DFT results

Within rVV10, Sr2CuZn (R3m, no. 160) (at the lattice parameters of Ba2CuZn) (remark: without LO-TO splitting) is found to have a highest Γ-point phonon frequency of 137 cm-1. Within hybrid DFT (HSE06), Zr2AgCu (P4mm, no. 99) is found to have a DOS near E_F (about ±0.4 eV) of 0.464 states/eV per atom and an ω_max(Γ) of the simulation cell of 220.1 cm-1. AgBiF4 (I41/amd, no. 141) was studied in hybrid DFT (HSE06), where its formation enthalpy equals -2.00 eV per atom. TaRh2Al (P4/mmm, no. 123) was studied in PBEsol+DMFT, where its maximum PM-phase persistent d-shell moment equals 0.025 μ_B, its highest instantaneous on-site magnetic moment of the d electrons equals 1.187 μ_B and its ratio of the quasiparticle effective mass to the band mass equals 1.041. Experiment gives NaBF4 (Cmcm) at ambient pressure a volume of 12.11 Å³/atom (diffraction). Within PET-OMat-S (machine-learned potential), ferruccite (NaBF4) (Cmcm, no. 63) (at 4.5 GPa) is found to have a volume of 11.1 Å^3/atom. Within hybrid DFT (HSE06), TiTa2W (C2, no. 5) is found to have a DOS near E_F (about ±0.4 eV) of 0.805 states/eV per atom, an ω_max(Γ) of the simulation cell of 257.1 cm-1 and a ΔH_mix relative to TiW3 (Immm) and TiTa3 (Immm) of -57.47 meV atom⁻¹. Within PET-OMat-S (machine-learned potential), Ti2ZrNi (P4/mmm, no. 123) is found to have a bulk modulus B_0 of 116 GPa. In the lab, unstrained TlBiS2 (R-3m) shows a band gap of 0.4 eV. TlBiS2 (R3m, no. 160) (at the lattice parameters of TlBiSe2) was studied in evGW0@r²SCAN, where its calculated minimum direct band gap equals 1.711 eV. Ba3Mg4O7 (Immm) was studied in SevenNet-0 (machine-learned potential) (remark: without LO-TO splitting), where its highest Γ-point phonon frequency equals 594 cm-1. Within DFT (r2SCAN), VH (Cccm, no. 66) (at the lattice parameters of TaH) is found to have a ρ(300 K) of 44.4 μΩ·cm. Within optPBE-vdW, Cs2Na2Mg4SbAs3 (I4mm, no. 107) is found to have a formation enthalpy of -0.66 eV per atom. TaN (Pm-3m, no. 221) was studied in DFT-PBEsol, where its Hill-averaged Poisson ratio equals 0.382, its longitudinal acoustic velocity (polycrystalline average) equals 5.548 km/s, its aggregate shear-wave velocity V_S equals 2.424 km/s and its θ_D^el equals 351.3 K. Within LDA+SOC, MnFe2Ni (P4/mmm) (at 2.5 GPa) is found to have a magnetization M of 1.57 μB/atom. zinc blende BeTe (ε = +1% along [001], all other strain components zero) was studied in DFT (r2SCAN), where its strain-induced change in total energy equals 0.700 meV atom⁻¹ and its uniaxial tensile stress (negative in compression) equals 1.006 GPa. Within DFT (r2SCAN), Co2Al2Si (P-3m1) (-2% uniaxial strain along [0001]) is found to have a calculated band gap of 0.00 eV. Within DFT (LDA), CaMgSe2 (Cmcm, no. 63) is found to have a volume of 24.0 Å^3/atom. LaPtSbO6 (P312, no. 149) (-1.6% (0001) biaxial strain) was studied in hybrid DFT (HSE06), where its calculated minimum direct band gap equals 4.397 eV. Within HISS+SOC, Hf3TaO (Pm-3m, no. 221) (uniaxial strain ε = +4.5% along [110]) is found to have a calculated band gap of 0.00 eV. Within DFT-PBEsol, ordered Ga0.5Al0.5N (Pmm2, no. 25) is found to have a static dielectric constant κ of 9.4. Ba2SrCaCu (P4/mmm, no. 123) was studied in DFT-PBEsol, where its ρ(300 K) equals 48.3 μΩ·cm. Within DFT (LDA), AgAuO2 (Pmmm, no. 47) (at the lattice parameters of AgCuO2) is found to have a DOS near E_F (about ±0.2 eV) of 0.411 states/eV per atom, an average v_F of 3.744 10⁵ m/s, a free-carrier plasma energy averaged over all directions of 3.741 eV and a ρ_0λ averaged over transport directions of 14.39 10⁻¹⁶ Ω m². CaMg2Sb2 (P-3m1, no. 164) (at 6 GPa) was studied in DFT-PBEsol, where its relative volume change equals -10.63 %. Hf2TiCN2 (I4/mmm) was studied in DFT (LDA), where its DOS near E_F (about ±0.2 eV) equals 0.270 states/eV per atom. Within DFT (r2SCAN), BaMgCu (P4/nmm, no. 129) (at the lattice parameters of BaMgAu) is found to have a calculated band gap of 0.00 eV.